First-principles data

1. rocksalt CrN (Fm$\bar{3}$m): PBEsol (remark: not the ground state) average DOS within approximately ±0.2 eV of the Fermi level 1.176 states/eV per atom, Fermi velocity averaged over the Fermi surface 2.476 10⁵ m/s, spin polarization near the Fermi level 57.90 %, largest atomic spin magnetic moment 1.643 Bohr magnetons [measured: ordered moment 2.4 μB (for Cr, in the orthorhombic phase below the Néel point, by neutron diffraction)]